Simulation summary

## YHg (space group Pm-3m)
WC results
remark: without LO-TO splitting
top zone-centre optical mode: 102 cm-1

## B1 HfN
PBE results
remark: without LO-TO splitting
top zone-centre optical mode: 469 cm-1

## GeSi3 (space group P2/m), +1% uniaxial strain along [100], other dimensions held
Tersoff (force field) results
remark: without LO-TO splitting
top zone-centre optical mode: 521 cm-1
measured: Si0.75Ge0.25 (diamond-type random alloy, Fd-3m): highest zone-centre phonon 502 cm⁻¹ (film, 300 K, Raman scattering)

## Al4AsP3 (space group P-43m), +1.5% biaxial strain in the (111) plane, other dimensions held
GFN1-xTB (tight binding) results
remark: without LO-TO splitting
top zone-centre optical mode: 364 cm-1

## NbP (space group I41md), +2.25% biaxial strain in (001), no Poisson relaxation
PET-OMat-S (machine-learned potential) results
remark: without LO-TO splitting
top zone-centre optical mode: 345 cm-1
measured: unstrained NbP (non-centrosymmetric body-centred tetragonal (NbAs type), I41md): highest zone-centre phonon 389.2 cm⁻¹ (single crystal, 300 K, polarized micro-Raman)

## Co3PdNi2 (space group P3m1)
MACE-MPA-0 (machine-learned potential) results
remark: without LO-TO splitting
top zone-centre optical mode: 257 cm-1

## ThIr2Si2 (space group P4/nmm)
PBEsol results
remark: without LO-TO splitting
top zone-centre optical mode: 440 cm-1

## MoPtSi (space group F-43m)
LDA results
remark: without LO-TO splitting
top zone-centre optical mode: 263 cm-1

## CdI2-type SnSe2, -1.5% biaxial strain in (0001), no Poisson relaxation
MACE-MPA-0+D3(BJ) (machine-learned potential) results
remark: without LO-TO splitting
top zone-centre optical mode: 219 cm-1

## KCuCl2 (space group P4/mmm)
SevenNet-l3i5 (machine-learned potential) results
remark: without LO-TO splitting
top zone-centre optical mode: 262 cm-1

## W2MoSi6 (space group C222)
optB88-vdW results
remark: without LO-TO splitting
top zone-centre optical mode: 403 cm-1

## AlInN2 (space group R-3m)
PBEsol results
remark: without LO-TO splitting
top zone-centre optical mode: 607 cm-1

## c-Na3PS4, +4.5% [111] uniaxial strain, lateral dimensions fixed
PBEsol results
remark: without LO-TO splitting
top zone-centre optical mode: 514 cm-1
measured: unstrained Na3PS4 (P-421c): highest zone-centre phonon 570 cm⁻¹ (powder, 100 K, Raman)

## MgCuH3F (space group Amm2)
PET-MAD-S 1.6 (machine-learned potential) results
remark: without LO-TO splitting
top zone-centre optical mode: 1437 cm-1

## Cs2CuAlI6 (space group Fm-3m)
r2SCAN results
remark: without LO-TO splitting
top zone-centre optical mode: 200 cm-1

## NaCl-type InTe, 1 GPa
PET-OMat-S (machine-learned potential) results
remark: without LO-TO splitting
top zone-centre optical mode: 73 cm-1

## CsLuC2O6 (space group C2/c), 20 GPa
PBEsol results
remark: without LO-TO splitting
top zone-centre optical mode: 1602 cm-1

## CaSrTi2O6 (space group Amm2)
PBE results
remark: without LO-TO splitting
top zone-centre optical mode: 780 cm-1

## InBPSb (space group R3m)
optB88-vdW results
remark: without LO-TO splitting
top zone-centre optical mode: 662 cm-1

## linnaeite (Co3S4)
r2SCAN results
remark: without LO-TO splitting
top zone-centre optical mode: 412 cm-1
measured: Co3S4 (cubic thiospinel, Fd-3m): highest zone-centre phonon 389 cm⁻¹ (film, Raman spectroscopy)

## SnSc2Te4, sheet
PBEsol results
remark: without LO-TO splitting
top zone-centre optical mode: 238 cm-1

## hcp Re (space group P63/mmc), uniaxially strained by -0.8% along [1-100]
PBE results
remark: without LO-TO splitting
top zone-centre optical mode: 118 cm-1

## zinc-blende InSb (space group F-43m), -1.5% biaxial strain in the (001) plane
PBEsol results
remark: without LO-TO splitting
top zone-centre optical mode: 180 cm-1
measured: unstrained InSb (F-43m): highest zone-centre phonon 179.5 cm⁻¹ (300 K, THz-TDS and far-FTIR reflectivity)

## CSi3 (space group P3m1)
PBEsol results
remark: without LO-TO splitting
top zone-centre optical mode: 704 cm-1